Computed values

formula, symmetry, system, functional, remark, result, observed
LaB₆ (lanthanum boride), Pm3̄m, -, CHGNet 0.3.0 (machine-learned potential), without LO-TO splitting, top optical phonon 1151 cm-1, "highest zone-centre phonon 1262 cm⁻¹ (single crystal, A1g mode, highest of the Raman-active modes, Raman scattering)"
intermetallic CoNiSn₄, P4/nmm, -, DFT (PBE), -, theoretical band gap 0.00 eV, -
TiO₂ (titanium oxide), P3₂21, -, RPBE, -, volume 20.6 Å³/atom, TiO2 (P42/mnm): volume 10.41 Å³/atom (diffraction)
ordered AlP₀.₂As₀.₈, R3m, -, PET-MAD-S 1.6 (machine-learned potential), -, shear modulus (Hill average) 41.08 GPa; Young's modulus (Hill average) 103.1 GPa; elastic constant C11 132.6 GPa; elastic constant C12 42.65 GPa; elastic constant C13 34.17 GPa; elastic constant C33 142.2 GPa, -
intermetallic NbW, Cmmm, [010] axis strained uniaxially by +0.75%, DFT (r2SCAN), -, volume 16.8 Å³/atom, -
HfGeZr₂O₈, P1, [100] axis strained uniaxially by -0.75%, DFT (PBE), -, "energy relative to the unstrained cell 0.462 meV/atom; uniaxial stress, positive in tension -1.562 GPa", -
GaAl3N4, C2/m, -, DFT (PBEsol), -, mean electron mass 0.29 m_e, -
4H-SiC, P6₃mc, "uniaxially strained by -2.4% along [0001], zero transverse strain", GFN1-xTB (tight binding), -, "energy relative to the unstrained cell 9.570 meV/atom; uniaxial stress, positive in tension -11.50 GPa", -